Formula; Symmetry; System; Method; Result; experiment
PdAgO2; Pmmm; biaxially strained by +2% in the (001) plane; PBEsol; lowest optical phonon at the zone centre (negative if imaginary) 117.7 cm⁻¹; -
ordered LuSi0.75Ge0.25S; I-42m; -; r²SCAN+SOC; "density of states within about 0.4 eV of the Fermi level 0.241 states/eV per atom; energy of mixing from LuGeS and LuSiS in the P4/nmm structure 2.779 meV/atom"; -
CsLiCuAgBr4; C2; -; BLYP; volume 35.1 Å³/atom; -
SrPd7; Fm-3m; -; PBEsol; "density of states within about 0.2 eV of the Fermi level 1.395 states/eV per atom; shear modulus (Hill average) 45.60 GPa; Young's modulus (Hill average) 124.2 GPa; elastic constant C11 183.8 GPa; elastic constant C12 131.6 GPa; elastic constant C44 66.22 GPa"; -
Co4SbAs3S4; P1; -; r²SCAN; volume 14.9 Å³/atom; -
Sc3ZrSb2; P-4m2; -; PET-MAD-S 1.6 (machine-learned potential); lowest optical phonon at the zone centre (negative if imaginary) 85.07 cm⁻¹; -
PtZn3; Pmm2; -; LDA; "density of states within about 0.2 eV of the Fermi level 0.305 states/eV per atom; mean Fermi velocity 8.802 10⁵ m/s; shear modulus (Hill average) 67.32 GPa; Young's modulus (Hill average) 180.6 GPa; Poisson's ratio (Hill average) 0.341; longitudinal speed of sound in a polycrystal 4.766 km/s"; -
Hf3NbCN3; Pmmm; -; LDA; formation energy -1.94 eV/atom; -
Pd4Mo; R-3m; -; LAK; density of states within about 0.2 eV of the Fermi level 0.753 states/eV per atom; -
solid hydrogen peroxide (HO); -; biaxially strained by +0.8% in the (110) plane; LDA; volume 6.3 Å³/atom; unstrained HO (P41212): volume 8.24 Å³/atom (diffraction)
TaPd3; P63/mmc; -; SevenNet-0 (machine-learned potential); formation energy -0.49 eV/atom; TaPd3 (I4/mmm): formation enthalpy -144.4 kJ/mol (direct synthesis calorimetry at 1473 K)
SrIrZn; P-6m2; -; HSE06; formation energy -0.19 eV/atom; -